Simulation summary

Ca1 O6 Rh2 in P-31m, trigonal was studied in DFT-LDA (remark: doubtful; without LO-TO splitting), where its highest Γ-point phonon frequency equals 645 cm^-1.
Li2CaOS in P4/mmm was studied in GGA-PBEsol, where its elastic Debye temperature θ_D equals 628.5 K.
Ta2NbV3Mn6 in Cmmm (+3% biaxial strain in the (010) plane) was studied in r²SCAN, where its average volume per atom equals 13.3 Å³ per atom.
Bi1 Mg2 Na3 O6 in C2/m, monoclinic was studied in HISS+SOC, where its computed E_g (direct) equals 4.886 eV.
C1 Hf1 Te1 Zr1 in P6_3mc, hexagonal was studied in r²SCAN, where its ρ(300 K) equals 16.9 uOhm cm.
ordered NdP0.5Sb0.5 in P4/mmm, tetragonal (on the lattice of La2PSb) was studied in LDA (VWN), where its computed E_g equals 0.00 eV.
Al6 C6 Ca2 Mg1 in P-31m, trigonal was studied in r²SCAN, where its average volume per atom equals 12.5 Å³ per atom.
Measurements on Au1 Cu3 (Pm-3m) find a resistivity of 4 μΩ cm (atomically ordered). Within GGA-PBEsol, Au1 Cu3 in I4/mmm, tetragonal is found to have a ρ(300 K) of 2.6 uOhm cm.
Within SevenNet-l3i5 (machine-learned potential), ordered Mg0.5Cd0.5Sc in Fm-3m, cubic is found to have a heat of formation of -0.18 eV atom⁻¹.
Within PET-OMAD-S (machine-learned potential), ordered MgS0.25Te0.75 in R3m, rhombohedral is found to have a heat of formation of -0.93 eV atom⁻¹.
Ca1 Cu2 S4 Si1 in I-42m, tetragonal (on the lattice of SrCu2SiS4) was studied in r²SCAN, where its computed E_g equals 1.77 eV.
Within SevenNet-l3i5 (machine-learned potential), ordered LaIn0.5Ga1.5Al2 in Amm2, orthorhombic (+0.8% uniaxial strain along [001]) is found to have an average volume per atom of 21.6 Å³ per atom.
Within GGA-PBEsol, CuAu-ordered Al0.5Ga0.5N is found to have a lowest zone-centre optic mode frequency (negative when imaginary) of 251.5 cm^-1, an average κ_L at 300 K of 131.3 W/(m·K), an in-plane (⊥ c) lattice thermal conductivity at 300 K of 144.5 W/(m·K) and an average lattice thermal conductivity of the isotopically pure crystal at 300 K of 140.0 W/(m·K).
Within GGA-PBEsol, ordered InP0.4As0.6 in Cm, monoclinic (at 6 GPa) is found to have an average volume per atom of 24.9 Å³ per atom.
Within revTPSS, ordered Sr0.5Ca0.5O in I4_1/amd, tetragonal is found to have an energy relative to the R-3m phase of 6.77 meV atom⁻¹.
Ba2 F1 In1 O3 in P4/nmm, tetragonal was studied in r2SCAN+rVV10 (remark: doubtful: it includes the strain energy of another functional's geometry), where its heat of formation equals -2.91 eV atom⁻¹.
ordered Mg0.75Zn0.25Te in P-43m, cubic was studied in r2SCAN+D3(BJ)-ATM, where its static dielectric constant ε_0 equals 8.0.
Within HSE, C3 Y2 Zr1 in I4/mmm, tetragonal is found to have a lowest zone-centre optic mode frequency (negative when imaginary) of 144.0 cm^-1.
Within GGA-PBEsol, LiGeP in P3m1 (remark: doubtful: two programs disagree under PBEsol) is found to have a lowest zone-centre optic mode frequency (negative when imaginary) of 136.1 cm^-1.
Within GGA-PBEsol, Cu2 Na2 Te4 Ti1 in C2/m, monoclinic is found to have a lowest zone-centre optic mode frequency (negative when imaginary) of 23.82 cm^-1.
Ca1 Mg1 S2 in P4/mmm, tetragonal was studied in GGA-PBEsol, where its CBM effective mass equals 0.33 m0.
NiSbSe in Pmn21 (on the lattice of CuSbSe) was studied in DFT-LDA, where its N(E) within ~0.2 eV of E_F equals 0.622 states/eV per atom.
Ag2 Zr1 in I4/mmm, tetragonal was studied in optB88-vdW, where its average volume per atom equals 19.4 Å³ per atom.
Within DFT-LDA, HfWMo2Te8 in C2 is found to have an average volume per atom of 24.9 Å³ per atom.
Sr2CdBi2 in Cmc21 was studied in DFT-LDA (remark: doubtful: it includes the strain energy of another functional's geometry), where its heat of formation equals -0.76 eV atom⁻¹.
Within r2SCAN-L, YNi3Si2 in Cmmm (remark: doubtful: it includes the strain energy of another functional's geometry) is found to have a heat of formation of -0.64 eV atom⁻¹.
Experimentally, unstrained Cu2GeSe3 (Imm2) has a band gap of 0.78 eV. Within GGA-PBEsol, orthorhombic copper germanium selenide (-0.5% biaxial strain in the (010) plane) is found to have a computed E_g of 0.00 eV.
Within DFT-LDA, PdSb2 (palladium diantimonide) in Pnnm, orthorhombic (remark: without LO-TO splitting) is found to have a highest Γ-point phonon frequency of 211 cm^-1.
N1 Ti2 Zn1 in P6_3/mmc, hexagonal (+2% biaxial strain in the (0001) plane) was studied in HISS, where its N(E) within ~0.2 eV of E_F equals 0.301 states/eV per atom, its strain energy E_s equals 13.12 meV atom⁻¹ and its mean in-plane stress (negative in compression) equals 7.993 GPa.
Within r²SCAN, Bi2 Br1 La1 O4 in P4/mmm, tetragonal is found to have an average volume per atom of 18.6 Å³ per atom.
Within GGA-PBEsol, Al4 Ca1 Mg1 in F-43m, cubic is found to have a lowest zone-centre optic mode frequency (negative when imaginary) of 154.7 cm^-1, an electron-phonon coupling constant λ of 0.518 and an electronic mean free path at T = 300 K of 8.415 nm.
Cd2 Hg1 Se2 Te1 in Cm, monoclinic was studied in r²SCAN, where its cell parameter a equals 7.699 Å, its cell parameter along the b axis equals 4.450 Å, its c-axis length equals 10.87 Å, its density equals 6.340 g/cm³, its mean distance to the closest neighbouring atom equals 2.694 Å and its mean Cd–neighbor distance (4 nearest neighbors) equals 2.705 Å.